TaPd2 in Immm
functional: RPBE
a-axis lattice constant: 2.9252 Å
length of lattice vector b: 3.8842 Å
c-axis lattice parameter: 8.5674 Å
experimental value: a = 2.896, b = 3.79, c = 8.397 Å (diffraction, on the paper's own axes)

Lu2Ni2In in P4/mbm
functional: r²SCAN
a-axis lattice constant: 7.256 Å
c-axis lattice parameter: 3.527 Å

wurtzite GaN with Sr on 12.5% of the cation sites and Hf on 12.5% of the cation sites, stress-free, one quasi-random Ga36Sr6Hf6N48 cell
functional: DFT-LDA
remark: not checked against measurements
unit-cell parameter a: 3.300 Å
c-axis lattice parameter: 5.266 Å

indium-doped wurtzite AlN (33.3% of cation sites), (0001) film at -2% biaxial strain, one quasi-random Al32In16N48 cell
functional: GGA-PBEsol
remark: not checked against measurements
unit-cell parameter a: 3.181 Å
c-axis lattice parameter: 5.302 Å

rutile TiO2 with 1 Al for Ti and 1 interstitial H in 8 formula units, lowest arrangement found, (110) film at -2% biaxial strain, space group P1, the ideal rutile cell's axes a ≤ b
functional: r²SCAN+rVV10
remark: not checked against measurements
cell parameter a: 4.486 Å
length of lattice vector b: 4.639 Å
c-axis lattice constant: 2.884 Å
V/Z: 29.97 Å³
maximum deviation from 90° of the angles between lattice vectors: 2.6 °

wurtzite Al0.67Sc0.33N with Y on 8.33% of the cation sites, (0001) film at -1% biaxial strain, one quasi-random Al28Sc16Y4N48 cell
functional: r²SCAN+rVV10
remark: not checked against measurements
unit-cell parameter a: 3.293 Å
c-axis lattice parameter: 5.088 Å

Ti2InN MAX phase
functional: r²SCAN
a-axis lattice constant: 3.071 Å
c-axis lattice parameter: 14.016 Å
experimental value: a = 3.07, c = 13.97 Å (hexagonal)

polar Pca2₁ HfO2 containing Ba on 3.12% of cation sites together with compensating O-site vacancies on 1.56% of O sites, (111) film at 0% biaxial strain, one quasi-random Hf31BaO63 cell
functional: GGA-PBEsol
remark: not checked against measurements
unit-cell parameter a: 5.249 Å
unit-cell dimension along the b axis: 5.021 Å
c-axis lattice parameter: 5.065 Å